Calculated properties

At the GGA-PBE level, Sr2ZrRuO6 (space group I4/m) shows a DOS at the Fermi level of 0.288 states/eV per atom, a near-EF spin polarization of -100 %, a maximum atom-resolved spin moment of 1.089 μ_B and a ΔE relative to P4/mmm of -55.09 meV/atom.
According to WC, Co3NiSi4 (space group R3) has a V/N of 10.8 A^3/atom.
According to AM05, B2 MgTl (space group Pm3̄m, no. 221) (under biaxial strain of +1.5% in the (001) plane) (remark: doubtful) has a strain energy of 1.489 meV/atom.
At the GGA-PBE level, ordered Ge₁.₅Si₁.₅N₄ (space group Pm, no. 6) (under biaxial strain of -3% in the (001) plane) shows a strain energy of 27.96 meV/atom and an average in-plane stress (tensile positive) of -12.60 GPa.
According to GGA-PBEsol, Sr₂ZrTiO₆ (space group I4/m, no. 87) (under 1.5 GPa) has a length of lattice vector a of 5.600 angstrom, a length of lattice vector c of 8.067 angstrom, a ρ_calc of 5.387 g cm⁻³, an average nearest-neighbor distance of 2.093 angstrom, a minimum first-shell distance around Sr of 2.582 angstrom and a longest Sr bond length in the first coordination shell of 3.096 angstrom.
At the GGA-PBE level, MgCdTi₂O₆ (space group R3, no. 146) (-1.2% [11̄00] uniaxial strain) shows a V/N of 11.3 A^3/atom.
According to PET-OMat-S+D3(BJ) (machine-learned potential), SnHgSe₂ (space group Cm, no. 8) (under biaxial strain of +1% in the (001) plane) has a V/N of 26.4 A^3/atom.
At the GGA-PBEsol level, Hf₂NbO₆ (space group P3̄m1, no. 164) (under biaxial strain of -3% in the (0001) plane) shows an average DOS within approximately ±0.2 eV of the Fermi level of 0.532 states/eV per atom, a strain energy of 18.46 meV/atom and an average in-plane stress (tensile positive) of -10.14 GPa.
At the GGA-PBE level, TaGeSi (space group I4mm, no. 107) (at the lattice parameters of MoGeSi) shows an average DOS within approximately ±0.2 eV of the Fermi level of 0.265 states/eV per atom and a Fermi-surface average of vF of 8.017 10⁵ m/s.
According to PBE+D3(BJ), Cs₃CuO (space group P6₃/mmc, no. 194) has a V/N of 37.1 A^3/atom.
At the GGA-PBE level, CuZr (space group Cm, no. 8) (under biaxial strain of +2% in the (100) plane) shows a V/N of 17.8 A^3/atom.
According to GGA-PBE, Li2Ag3In3 (space group Cm) (-1.5% biaxial strain in the (001) plane) has a length of lattice vector a of 8.707 angstrom, a lattice constant b of 4.425 angstrom, a length of lattice vector c of 8.870 angstrom, a ρ_calc of 7.479 g cm⁻³, an average nearest-neighbor distance of 2.873 angstrom and a minimum first-shell distance around In of 2.847 angstrom.
At the PET-OMAD-S (machine-learned potential) level, WPb₂ (space group P6₂22, no. 180) (under 0.5 GPa) shows a V/N of 21.6 A^3/atom.
According to DFT-LDA, MoSiC2 (space group P3m1) has an average DOS within approximately ±0.4 eV of the Fermi level of 0.423 states/eV per atom.
According to GGA-PBE, Li₂TaNbO₆ (space group R3̄, no. 148) (+0.75% [0001] uniaxial strain) has a length of lattice vector a of 5.198 angstrom, a length of lattice vector c of 13.96 angstrom, a ρ_calc of 5.853 g cm⁻³, an average nearest-neighbor distance of 1.999 angstrom, a minimum first-shell distance around Li of 2.009 angstrom and a longest Li bond length in the first coordination shell of 2.009 angstrom.
According to PET-MAD-S 1.6 (machine-learned potential), rorisite (CaFCl) (space group P4/nmm) (+1.2% biaxial strain in the (100) plane) has a V/N of 17.4 A^3/atom. Experiment gives unstrained CaFCl (P4/nmm) a volume of 17.23 Å³/atom (diffraction).